* triclinic C18H24CuN12O10V2 (space group P-1, #2): r²SCAN+rVV10 Js 0.018 T
* monoclinic Y6RhTe5 (space group C2/m, #12): r²SCAN+rVV10 Js 0.031 T, degree of spin polarisation at the Fermi energy -59 %
* rhombohedral KMo6S8 (space group R-3, #148): r²SCAN Js 0.053 T, degree of spin polarisation at the Fermi energy 39 %
* ScMg5Ag4 (space group P4/mmm): r²SCAN Js 0.033 T, degree of spin polarisation at the Fermi energy 19 %
* trigonal CdInPuBr6 (space group P-31c, #163): r²SCAN+rVV10 Js 0.18 T
* triclinic Li2SrNpBr8 (space group P-1, #2): r²SCAN+U Js 0.086 T
* monoclinic Na2Li3IrO6 (space group C2/m, #12): r²SCAN Js 0.19 T, degree of spin polarisation at the Fermi energy 100 %
* orthorhombic Y7BiSe5 (space group Cmcm, #63): r²SCAN+rVV10 Js 0.027 T, degree of spin polarisation at the Fermi energy -7 %
* Ti3Pd2Al2 (space group R-3m): r²SCAN Js 0.42 T, degree of spin polarisation at the Fermi energy 17 %
* trigonal CaAgMoCl6 (space group P-31c, #163): r²SCAN+U+rVV10 Js 0.16 T
* cubic CrFeCoAl (space group F-43m, #216): r²SCAN Js 0.49 T, degree of spin polarisation at the Fermi energy 82 % [experiment: CrFeCoAl (alloy, Pm-3m): saturation moment per atom = 0.5175 μB (saturation magnetization at 5 K)]
* tetragonal BaScP (space group P4/nmm, #129): r²SCAN+rVV10 Js 0.012 T, degree of spin polarisation at the Fermi energy 19 %
* FeNi5 (space group C2/m): r²SCAN Js 1.17 T, degree of spin polarisation at the Fermi energy -68 %
* cubic CuFeF6 (space group Fm-3m, #225): r²SCAN+U Js 0.32 T
* Sr2Ir2Zn (space group Immm): r²SCAN Js 0.074 T, degree of spin polarisation at the Fermi energy -2 %
* trigonal Eu2CdZnGe2 (space group P3m1, #156): r²SCAN Js 1.15 T, degree of spin polarisation at the Fermi energy 96 %
* Ti2NbAuN (space group P4/mmm): r²SCAN Js 0.052 T, degree of spin polarisation at the Fermi energy -5 %
* monoclinic UCuSb2 (space group P21/m, #11): r²SCAN Js 0.33 T, degree of spin polarisation at the Fermi energy 69 %
* tetragonal YTiMnSi2 (space group I-4m2, #119): r²SCAN Js 0.23 T, degree of spin polarisation at the Fermi energy -37 %
* SrGe2VO7 (space group C2): r²SCAN+U Js 0.084 T
* Mn2Pt9Au (space group P4/mmm): r²SCAN Js 0.61 T, degree of spin polarisation at the Fermi energy 2 %
* cubic NbNi4Ir (space group F-43m, #216): r²SCAN Js 0.28 T, degree of spin polarisation at the Fermi energy -11 %
* tetragonal Ti4CoAu (space group P4/mmm, #123): r²SCAN Js 0.060 T, degree of spin polarisation at the Fermi energy 4 %
* La8Sn5Te (space group I-4): r²SCAN Js 0.045 T, degree of spin polarisation at the Fermi energy 47 %
* rhombohedral La3Ni6Rh2Pt (space group R-3m, #166): r²SCAN Js 0.14 T, degree of spin polarisation at the Fermi energy -43 %
* monoclinic Fe4OF7 (space group Cm, #8): r²SCAN+U Js 0.57 T
* cubic NaMn7O12 (space group Im-3, #204): r²SCAN+U Js 1.54 T, degree of spin polarisation at the Fermi energy 100 %
* NiVSe4 (space group Cm): r²SCAN+rVV10 Js 0.13 T, degree of spin polarisation at the Fermi energy 47 %
* Fe4NiPt (space group Pmmm): r²SCAN Js 2.02 T, degree of spin polarisation at the Fermi energy -56 %
* triclinic KCe(SO4)2 (space group P-1, #2): r²SCAN+U Js 0.073 T
* trigonal VGeSi (space group P3212, #153): r²SCAN Js 0.086 T, degree of spin polarisation at the Fermi energy 26 %
* orthorhombic BaCuVTe3 (space group Cmcm, #63): r²SCAN+rVV10 Js 0.15 T, degree of spin polarisation at the Fermi energy 78 %